Computed values

AlCr<sub>4</sub>Nb [F-43m] was studied in DFT (r2SCAN), where its volume equals 13.1 Å³ per atom.

Within DFT (r2SCAN), Al<sub>2</sub>RhTi<sub>3</sub>N [Fd-3m] is found to have a volume of 13.5 Å³ per atom.

NiK<sub>2</sub>O<sub>2</sub> [I4/mmm] was studied in r2SCAN+U, where its volume equals 19.7 Å³ per atom. Experimentally, it has a volume of 20.06 Å³/atom (diffraction).

CoCdLi<sub>2</sub>F<sub>6</sub> [R3] was studied in r2SCAN+U, where its volume equals 11.1 Å³ per atom.

Within DFT (r2SCAN), Fe<sub>2</sub>YSi<sub>2</sub> [I4/mmm] is found to have a volume of 15.6 Å³ per atom.

ZnRhYLa [F-43m] was studied in DFT (r2SCAN), where its volume equals 22.9 Å³ per atom.

GaZn<sub>4</sub>La<sub>2</sub>Si<sub>3</sub> [P-4m2] was studied in DFT (r2SCAN), where its volume equals 18.9 Å³ per atom.

SnSrSiS<sub>4</sub> [P2<sub>1</sub>/m] was studied in DFT (r2SCAN), where its volume equals 24.5 Å³ per atom.

Within DFT (r2SCAN), Re<sub>3</sub>K<sub>2</sub>C<sub>2</sub>N<sub>2</sub>Se<sub>5</sub> [P2<sub>1</sub>/c] is found to have a volume of 24.0 Å³ per atom. Measurements on Re3K2C2N2Se5 (P21/c) find a volume of 23.56 Å³/atom (293 K, diffraction).

Within r2SCAN+rVV10, Cs4SnSiSe6 [Cm] is found to have a volume of 37.8 Å³ per atom.

LaAg2In2 [I4/mmm] was studied in DFT (r2SCAN), where its volume equals 24.7 Å³ per atom.

NpLi<sub>3</sub>N<sub>3</sub> [Pm-3m] was studied in DFT (r2SCAN), where its volume equals 11.5 Å³ per atom.